DFT results

formula; space group; system; measured; theory; remark; result
ordered Sn₀.₅Si₀.₅O₂; Pmma; 1.5 GPa; -; DFT (PBE); -; volume 22 Å³ per atom
ordered Ge₀.₂₅Si₀.₇₅O₂; Pmmm; -; -; DFT (PBE); -; volume 9 Å³ per atom
Al₂O₃; Pna2₁; -; Al2O3 (α, R-3c): band gap 8.7 eV (single crystal); hybrid DFT (HSE06); -; calculated band gap 7.0 eV
MnZnAl₄Te₈; C2; biaxial ε∥ = -0.5%, (001) plane; -; DFT (PBEsol); -; net magnetic moment 0.4 μB per atom
γ-GaSe; R3m; -1% biaxial strain in the (0001) plane; -; PBE+D3(BJ); -; strain normal to the (0001) plane 0.645 %
FePtPdNi; Pmmm; biaxial ε∥ = -4.5%, (010) plane; -; DFT (PBEsol); -; "density of states within about 0.2 eV of the Fermi level 0.969 states/eV per atom; mean Fermi velocity 2.992 10⁵ m/s; spin polarisation near the Fermi level -52.49 %; largest spin moment on one atom 3.078 μB; mean in-plane stress, positive in tension -16.42 GPa"
ordered Cd₀.₈Zn₀.₂Te; Imm2; biaxial ε∥ = -3%, (001) plane; -; bond-order (force field); -; "energy relative to the unstrained cell 9.966 meV/atom; mean in-plane stress, positive in tension -1.611 GPa"
HfW2TiSi4; Pm; -; -; SevenNet-0 (machine-learned potential); -; lowest optical phonon at the zone centre (negative if imaginary) 71.34 cm⁻¹
Ga₄Al₂P₅Sb; Pm; -; -; DFT (PBEsol); -; formation energy -0.4 eV per atom
MnMoSi₂; P2₁; fixed MnMoGe₂ cell; -; revPBE; -; net magnetic moment 0.6 μB per atom
HfSi3C4; P3m1; at 10 GPa; -; DFT (PBE); doubtful; mean electron effective mass 0.81 electron masses
2H-AlN; -; applied [0001]–[112̄0] shear of +1.2%; -; MACE-MPA-0 (machine-learned potential); -; "energy relative to the unstrained cell 0.488 meV/atom; shear stress 1.217 GPa"
GeCo; Pm3̄m; (001)-layered antiferromagnetic order; -; DFT (PBEsol); -; net magnetic moment 0.0 μB per atom
rock-salt HfN; -; -; -; DFT (PBE); -; "density of states within about 0.2 eV of the Fermi level 0.311 states/eV per atom; mean Fermi velocity 10.71 10⁵ m/s"
LaThRu6B4; P6/mmm; -3% biaxial strain in the (10-10) plane; -; MACE-MPA-0 (machine-learned potential); -; volume 13 Å³ per atom
YNbFe₄; F4̄3m; -; -; DFT (PBEsol); -; "density of states within about 0.2 eV of the Fermi level 0.845 states/eV per atom; spin polarisation near the Fermi level -17.80 %; largest spin moment on one atom 1.750 μB"
SeS₂; C2; 2 GPa; -; GW (G₀W₀@PBE); -; calculated smallest direct gap 1.856 eV
rock-salt CrN; -; fixed VN cell; unstrained CrN (Fm-3m): ordered moment 2.4 μB (for Cr, in the orthorhombic phase below the Néel point, by neutron diffraction); DFT (PBE); -; "density of states within about 0.2 eV of the Fermi level 1.189 states/eV per atom; mean Fermi velocity 2.172 10⁵ m/s; spin polarisation near the Fermi level 70.02 %; largest spin moment on one atom 2.374 μB"
ordered Sc₀.₆Ga₀.₄N; I4/mmm; biaxial ε∥ = +1.2%, (001) plane; -; DFT (PBE); -; volume 11 Å³ per atom
BaTiO3; Amm2; -; BaTiO3 (P4mm): smallest direct gap 3.05 eV (298 K, optical absorption); GW (G₀W₀@PBE); -; calculated smallest direct gap 4.044 eV
half-Heusler TiPtSn; -; -; a = 6.16 Å (diffraction); DFT (PBEsol); -; "lattice constant a 6.154 Å; density 10.30 g/cm³; mean distance to the nearest neighbour 2.665 Å; shortest distance from Ti to its first shell of neighbours 2.665 Å; longest distance from Ti to its first shell of neighbours 2.665 Å"
MnPd₃; Pm3̄m; -; MnPd3 (I4/mmm): volume 14.83 Å³/atom (diffraction); optB88-vdW; -; volume 15 Å³ per atom
InH₂Cl; P6/mmm; -; -; DFT (r2SCAN); -; density of states within about 0.2 eV of the Fermi level 0.143 states/eV per atom
Pb2CaMoO6; Fm-3m; on the lattice of Ba2CaMoO6; -; HSE06@PBE; -; calculated band gap 3.4 eV
Be5Pd; F-43m; -; -; BLYP; -; volume 9 Å³ per atom
Ga₂NP; P3m1; -; -; PET-MAD-S 1.6 (machine-learned potential); -; volume 16 Å³ per atom
SbNbS₄; P6̄m2; biaxial ε∥ = +2%, (0001) plane; -; PBE+D3(BJ); -; lowest optical phonon at the zone centre (negative if imaginary) 24.92 cm⁻¹
trigonal Se; P3221; -0.75% uniaxial strain along [11-20]; unstrained Se (trigonal, P3121): hole mass 1.4 m_e (density-of-states); revPBE+D3; -; "hole mass (harmonic mean over directions) 0.306 m_e; energy relative to the unstrained cell 0.055 meV/atom; uniaxial stress, positive in tension -0.124 GPa"
W₂IrAg; Pmm2; -; -; MACE-MPA-0 (machine-learned potential); without LO-TO splitting; highest zone-center phonon frequency 181 cm⁻¹
Bi₂Te₂S; -; two-dimensional structure, ε_biax = +4% in plane; -; PBE+D4; -; ionization potential 5.7 eV
Al₁₀P₈SbAs; Pm; fixed Ga₁₀P₈SbAs cell; -; DFT (PBE); doubtful; mean electron effective mass 0.33 electron masses
Fe₂Co₃Ni₃; Pmmm; -; -; PET-OMat-S (machine-learned potential); -; "shear modulus (Hill average) 87.48 GPa; Young's modulus (Hill average) 226.1 GPa"